r2SCAN+rVV10 predicts that ZnCdSeS (No. 160) has an energy of formation of -0.8 eV per atom.

PBEsol predicts that Ni7Mg2 (40-1) (No. 12) has a surface energy of 2.1 J/m².

r²SCAN predicts that NbCuO3 (11-1) (No. 12) has a surface energy of 0.7 J/m².

In the lab, Ni5(SeO3)4Br2 (P-1) shows a volume of 14.56 Å³/atom (293 K, diffraction). r2SCAN+U predicts that Ni5(SeO3)4Br2 (P-1) has a volume of 15 Å³ per atom.

r²SCAN predicts that SnSc3 (10-13) (No. 194) has a work function of 3.4 eV.

r2SCAN+rVV10 predicts that AlHg2AgTe4 (No. 121) has an energy of formation of -0.3 eV per atom.

r²SCAN predicts that SrNaP (No. 189) has a shear modulus of 32 GPa and a Young's modulus of 75 GPa.

r²SCAN gives Ag4LiF5 (No. 79) a net moment of 0.0 μB per atom.

r²SCAN predicts that Ni9Mg2La (01-18) (No. 166) has a surface energy of 1.8 J/m².

PBEsol gives Cr7Re6 (R-3m) a bulk modulus of 341 GPa.

r²SCAN gives the (001) surface of BaSO4 (I41/amd) an ionization potential of 6.5 eV.

r²SCAN gives BePt2Fe (001) (No. 123) a work function of 4.5 eV.

r²SCAN gives LaLuO3 (Pnma) an energy of formation of -3.8 eV per atom.

diffusion Monte Carlo on cohesion (with LDA's fixed nodes) gives BaTe2O6 (No. 63) a cohesive energy by diffusion Monte Carlo of 4.04 eV per atom.

DD-r2SCANH with spin-orbit coupling gives Al2Te2Se (Imm2) a calculated band gap of 3.1 eV.

AMSET (on r2SCAN's bands) predicts that Sc3InS6 (I41/amd) (light: lamp, lifetime: 1, gap: HSE06, bands: semilocal) has a mobility of electrons in the cell of 91.8 cm²/(V s) and a mobility of holes in the cell of 10.0 cm²/(V s).